First-principles data

Compound & Space group & System & expt. & Method & Calculated band gap Eg [eV] \\
\hline
SrSbVO5 & P-1 & - & - & GGA-PBEsol & 2.0 \\
Y3ZnGa3Ge2 & P-62m & (10-10) surface, 18.3 Å film & - & r²SCAN & 0.0 \\
Au5Ag2In3 & C2/c & (001) surface, 7.7 Å film & - & r²SCAN+SOC & 0.0 \\
vanadium tungsten oxide (V6WO12) & R-3 & (11-20) slab, 8.9 Å thin film & - & HSE & 1.7 \\
CoNiCu4 & Cm & (010) surface, 3.7 Å film & - & HSE & 0.0 \\
strontium hafnium telluride (Sr2HfTe4) & Pbam & (010) slab, 19.7 Å thin film & - & r²SCAN & 0.9 \\
intermetallic Zr2TiGa2 & P4/mbm & (101) slab, 9.9 Å thin film & - & r²SCAN & 0.0 \\
Ba3In2O4S2 & I4/mmm & (101) surface, 12.7 Å film & - & HSE & 1.5 \\
SnSO & Imma & - & - & LDA (VWN) & 0.7 \\
K2NiF4-type Sr2VO4 & - & (100) slab, 9.4 Å thin film & Sr2VO4 (I4/mmm): band gap = 0.2 eV (film, optical conductivity) & vdW-DF & 0.0 \\
intermetallic TaAu & - & (101) thin film, film thickness ~12 Å, {111}-oriented with respect to the parent cubic axes & - & HSE & 0.0 \\
intermetallic Ba4CaAg & P4/mmm & (110) slab, 5.8 Å thin film & - & r²SCAN & 0.0 \\
lead cadmium sulfide (PbCd3S4) & Cm & - & - & LDA & 1.0 \\
CsSnSbBr6 & P312 & (11-20) slab, 7.4 Å thin film & - & HSE & 3.7 \\
CaMg3Zn & P21/m & (001) surface, 7.8 Å film & - & HSE & 0.0 \\
ordered Cs0.5Rb0.5SbS2 & C2 & - & - & GGA-PBEsol & 1.7 \\
intermetallic Ti3CuAl2 & P2/m & (001) slab, 6.8 Å thin film & - & HSE & 0.0 \\
NbTeSeI2 & C2/m & two-dimensional structure, 2 monolayers & - & HSE06+D3 & 1.7 \\
MgHN & Ama2 & (110) slab, 5.3 Å thin film & - & HISS & 3.5 \\
barium titanium oxide (Ba6TiO8) & Fm-3m & - & - & HSEsol & 3.3 \\
Ni2PTe2 & P6_3/mmc & two-dimensional structure, 3 monolayers & - & PBEsol+DMFT & 0.0 \\
RbBr2Cl & Cm & (010) slab, 12.8 Å thin film & - & HSE & 3.4 \\
HfZrNbVN4 & P1 & - & - & SOGGA & 0.0 \\
Ca4La2As3O2 & I4/mmm & - & - & HSE & 0.0 \\